As measured, AlSb (F-43m) has a volume of 28.86 Å³/atom (diffraction). According to DFT (LDA), AlSb [F-43m] has a volume of 28.8 A^3/atom. Measurements on unstrained GaAs (zinc blende, F-43m) find an electron mass of 0.067 m_e (literature value). At the DFT (LDA) level, zincblende gallium monoarsenide [#216] (-3% biaxial strain in the (001) plane) shows an electron effective mass m* of 0.04 m_e. At the hybrid DFT (HSE06) level, NbTaLi₂O₆ [#83] shows a calculated bandgap energy of 3.29 eV. According to rigid-ion Morse (force field), Zn₂CaO₃ [#5] (remark: without LO-TO splitting) has a maximum zone-center phonon frequency (no LO-TO splitting) of 611 1/cm. Experimentally, unstrained Ba2YNbO6 (Fm-3m) has a band gap of 3.8 eV (powder, diffuse reflectance). At the DFT (r2SCAN) level, Ba2YNbO6 [Fm-3m] (+1.5% biaxial strain in the (001) plane, other dimensions held) shows a calculated direct gap Eg,dir of 3.415 eV. According to SCAN, Pt₆Mo₂W [#12] has a N(E) within ~0.2 eV of EF of 0.518 states/eV per atom. According to DFT (r2SCAN), VNbS4 [P21/c] has a ⟨dNN⟩ (S site, 3-fold coordination) of 2.425 Å. At the DFT (LDA) level, In₂PCl [#187] shows a formation energy of -0.25 eV atom⁻¹. At the PBEsol+U level, Cu₂GeO₄ [#121] shows a calculated bandgap energy of 0.00 eV. In experiments on unstrained TiO2 (anatase, I41/amd), the electron mass is 1 m_e (smallest effective mass, slightly oxygen-deficient). At the rev-vdW-DF2 level, rutile (titanium(IV) oxide) (+4.5% shear strain between [001] and [100]) (remark: doubtful) shows an electron effective mass m* of 0.84 m_e. At the DFT-PBE level, ordered AlP₀.₅Sb₀.₅ [#115] (+2.4% uniaxial strain along [100]) shows a unit cell dimension c of 5.806 Å, a mass density of 3.374 g cm⁻³, a mean NN distance of 2.500 Å, a distance from aluminum to the closest atom in its first coordination shell of 2.447 Å, a d_max from Al to its first coordination shell of 2.651 Å and an average lateral strain of -0.595 %. According to DFT (r2SCAN), ordered Ta₀.₄Nb₀.₆P [#166] has a mass density of 8.168 g cm⁻³, a mean NN distance of 2.518 Å, an a-axis length of 3.578 Å, a unit cell dimension c of 43.76 Å and a ⟨dNN⟩ (P site, 6-fold coordination) of 2.529 Å. According to DFT-PBEsol, ordered Sn₀.₁₂₅Ge₀.₁₂₅Si₀.₇₅ [#6] has a formation energy of 0.08 eV atom⁻¹. According to DFT-PBE, a sheet of MoTe2 (+0.5% biaxial strain in its plane) has a CBM depth below vacuum of 3.88 eV. According to r²SCAN+rVV10, β-tritin tetranitride [#176] has a formation energy of 0.15 eV atom⁻¹. At the DFT-PBE level, ordered MnSb₀.₇₅As₀.₂₅ [#187] shows a calculated bandgap energy of 0.00 eV. As measured, unstrained EuTe (NaCl type, Fm-3m) has an ordered moment of 6.94 μB (for Eu, extrapolated to 0 K). At the DFT-PBE level, EuTe [Fm-3m] (+2% uniaxial strain along [111], other dimensions held) shows a mean Fermi velocity ⟨vF⟩ of 1.606 10⁵ m/s and a maximum local spin moment of 6.802 μ_B. According to DFT-PBE, a sheet of dibismuth tritelluride (remark: without LO-TO splitting) has a maximum zone-center phonon frequency (no LO-TO splitting) of 144 1/cm. According to rev-vdW-DF2, Sn₂ZrSe₆ [#12] (on the lattice of TiSn2Se6) has a calculated bandgap energy of 0.00 eV. At the DFT-PBEsol level, Sn2Ge5Si [Pm] (+4.5% uniaxial strain along [100]) shows an a-axis length of 7.501 Å, a cell parameter along the b axis of 4.087 Å, a unit cell dimension c of 13.47 Å, a mass density of 5.054 g cm⁻³, a mean NN distance of 2.510 Å and a distance from germanium to the closest atom in its first coordination shell of 2.461 Å. At the PBE+D3(BJ) level, ScSbSeTe₂ [#160] (-3% biaxial strain in the (0001) plane) shows an energy difference ΔE with respect to the unstrained lattice of 14.41 meV per atom and a direction-averaged in-plane stress σip (positive for tension) of -2.858 GPa. According to MACE-MPA-0+D3(BJ) (machine-learned potential), InAgP2O6 [C2] has a volume of 13.9 A^3/atom. At the PET-OMat-S (machine-learned potential) level, SnAlTi₂ [#194] shows a lowest optical-branch frequency at the BZ center (negative for an imaginary mode) of 34.82 1/cm. According to DFT-PBEsol, FeCo3 [Pmmm] has a N(E) within ~0.2 eV of EF of 1.002 states/eV per atom, a mean Fermi velocity ⟨vF⟩ of 3.045 10⁵ m/s, a spin polarisation of the electronic states near the Fermi level of -55.41 % and a maximum local spin moment of 2.439 μ_B.